Calculated properties

Compound, Space group, Case, Method, Calculated band gap [eV], observed
Cu2GaBS4, I-4, -, PBE, 1.87, -
ordered Hf0.5Ti0.5N (001) surface, #59, 15.8-Å-thick slab, PBE, 0.00, -
Li2GeO3, Cmc21, "(100) surface, 4.8 Å film", HSE06@PBE, 5.48, bulk Li2GeO3 (Cmc21): optical gap = 6.0 eV
magnesium cadmium zinc oxide Mg2CdZn3O6, #146, -, HSE06, 2.93, -